{"compound": "GaS₂SbSe", "space_group": "Cmc2₁, #36", "method": "DFT (r2SCAN)", "clamped-ion permittivity ε∞ computed with the r2SCAN functional": 8.11}
{"compound": "F₅GaZn", "space_group": "P-1, #2", "method": "DFT (r2SCAN)", "clamped-ion permittivity ε∞ computed with the r2SCAN functional": 2.34}
{"compound": "GaSe", "space_group": "P-6m2, #187", "method": "DFT (r2SCAN)", "clamped-ion permittivity ε∞ computed with the r2SCAN functional": 6.86, "experimental value": "electronic permittivity 7.45 (in the basal plane, infrared channel spectra)"}
{"compound": "InLiSe₂", "space_group": "Fd-3m, #227", "method": "DFT (r2SCAN)", "clamped-ion permittivity ε∞ computed with the r2SCAN functional": 7.39}
{"compound": "LiMo₂NaO₁₂V₂", "space_group": "P-1, #2", "method": "DFT (r2SCAN)", "clamped-ion permittivity ε∞ computed with the r2SCAN functional": 4.19}
{"compound": "Ga₂HgSe₂", "space_group": "R-3m, #166", "method": "DFT (r2SCAN)", "clamped-ion permittivity ε∞ computed with the r2SCAN functional": 7.47}
{"compound": "Ga₂GeN₄Zn", "space_group": "Pmc2₁, #26", "method": "DFT (r2SCAN)", "clamped-ion permittivity ε∞ computed with the r2SCAN functional": 5.52}
{"compound": "Cl₈K₆Mg", "space_group": "Fm-3m, #225", "method": "DFT (r2SCAN)", "clamped-ion permittivity ε∞ computed with the r2SCAN functional": 2.20}
{"compound": "defect chalcopyrite Ga₂Te₄Zn", "method": "DFT (r2SCAN)", "clamped-ion permittivity ε∞ computed with the r2SCAN functional": 9.09}
{"compound": "double perovskite Ba2ScNbO6", "space_group": "Fm-3m", "method": "DFT (r2SCAN)", "clamped-ion permittivity ε∞ computed with the r2SCAN functional": 4.76}
{"compound": "BeSe₃Zn₂", "space_group": "Cmc2₁, #36", "method": "DFT (r2SCAN)", "clamped-ion permittivity ε∞ computed with the r2SCAN functional": 6.07}
{"compound": "Mg₃N₄W", "space_group": "Pmn2₁, #31", "method": "DFT (r2SCAN)", "clamped-ion permittivity ε∞ computed with the r2SCAN functional": 4.57}
{"compound": "chalcopyrite As₂SiZn", "method": "DFT (r2SCAN)", "clamped-ion permittivity ε∞ computed with the r2SCAN functional": 10.92, "experimental value": "electronic permittivity 10.475 (along c)"}
{"compound": "K2SnCl2F2", "space_group": "Pnma", "method": "DFT (r2SCAN)", "clamped-ion permittivity ε∞ computed with the r2SCAN functional": 2.68}
{"compound": "Bi₂CsLiMg₃Se", "space_group": "Aem2, #39", "method": "DFT (r2SCAN)", "clamped-ion permittivity ε∞ computed with the r2SCAN functional": 6.77}
{"compound": "Sr2MgH4F2", "space_group": "I4/mmm", "method": "DFT (r2SCAN)", "clamped-ion permittivity ε∞ computed with the r2SCAN functional": 3.14}
{"compound": "kesterite-type Ag₂GeS₄Zn", "method": "DFT (r2SCAN)", "clamped-ion permittivity ε∞ computed with the r2SCAN functional": 6.48}
{"compound": "Al₆Be₅O₁₄", "space_group": "P2₁, #4", "method": "DFT (r2SCAN)", "clamped-ion permittivity ε∞ computed with the r2SCAN functional": 3.00}
{"compound": "InPSi₂", "space_group": "Pmm2, #25", "method": "DFT (r2SCAN)", "clamped-ion permittivity ε∞ computed with the r2SCAN functional": 11.08}
{"compound": "BeB2O4", "space_group": "Pna21", "method": "DFT (r2SCAN)", "clamped-ion permittivity ε∞ computed with the r2SCAN functional": 2.94}
{"compound": "C₇Ca₆MgO₂₁", "space_group": "R-3, #148", "method": "DFT (r2SCAN)", "clamped-ion permittivity ε∞ computed with the r2SCAN functional": 2.65}
{"compound": "LiInSi2N4", "space_group": "I-4", "method": "DFT (r2SCAN)", "clamped-ion permittivity ε∞ computed with the r2SCAN functional": 4.70}
{"compound": "wurtzite FLi", "space_group": "P6₃mc, #186", "method": "DFT (r2SCAN)", "clamped-ion permittivity ε∞ computed with the r2SCAN functional": 1.83, "experimental value": "FLi (Fm-3m): electronic permittivity 1.96"}
{"compound": "NaSbO2", "space_group": "Cc", "method": "DFT (r2SCAN)", "clamped-ion permittivity ε∞ computed with the r2SCAN functional": 4.33}
{"compound": "AsCsO₃Sr", "space_group": "P2₁3, #198", "method": "DFT (r2SCAN)", "clamped-ion permittivity ε∞ computed with the r2SCAN functional": 2.89}
{"compound": "Cs3CuSiSe4", "space_group": "Cm", "method": "DFT (r2SCAN)", "clamped-ion permittivity ε∞ computed with the r2SCAN functional": 3.96}
{"compound": "stannite CuGaSe₄Zn₂", "space_group": "I-42m, #121", "method": "DFT (r2SCAN)", "clamped-ion permittivity ε∞ computed with the r2SCAN functional": 7.62}
{"compound": "In₃O₄P", "space_group": "P6₃, #173", "method": "DFT (r2SCAN)", "clamped-ion permittivity ε∞ computed with the r2SCAN functional": 7.82}
{"compound": "AlCo₃O₆", "space_group": "I4₁/amd, #141", "method": "DFT (r2SCAN)", "clamped-ion permittivity ε∞ computed with the r2SCAN functional": 6.25}
{"compound": "CN₂Zn", "space_group": "I-4m2, #119", "method": "DFT (r2SCAN)", "clamped-ion permittivity ε∞ computed with the r2SCAN functional": 3.50}
{"compound": "AlBi₄Cs₄Ga", "space_group": "Pnma, #62", "method": "DFT (r2SCAN)", "clamped-ion permittivity ε∞ computed with the r2SCAN functional": 7.49}
{"compound": "CsCuTeS3", "space_group": "P213", "method": "DFT (r2SCAN)", "clamped-ion permittivity ε∞ computed with the r2SCAN functional": 4.99}